r2SCAN meta-GGA predicts that URh₂B₂C in I4/mmm has a calculated energy gap of 0.00 eV.
r2SCAN meta-GGA gives double perovskite NaLaMgWO₆ in C2/m a calculated energy gap of 3.56 eV.
r²SCAN+rVV10 gives VS₃ in P2₁/m a calculated energy gap of 0.46 eV.
r2SCAN meta-GGA gives half-Heusler LiCdAs in F-43m a calculated energy gap of 0.44 eV.
r2SCAN meta-GGA gives PtSnSe in Pca2₁ a calculated energy gap of 0.44 eV.
r²SCAN+rVV10 predicts that CaAl2Si2-type BaCd2As2 in P-3m1 has a calculated energy gap of 0.74 eV. In experiments on BaCd2As2 (P-3m1), the band gap is 0.73 eV (powder, photoluminescence).
r2SCAN meta-GGA predicts that LiBeBO3 in P-1 has a calculated energy gap of 6.98 eV.
r2SCAN meta-GGA gives jeremejevite (Al₆(BO₃)₅F₃) a calculated energy gap of 7.03 eV.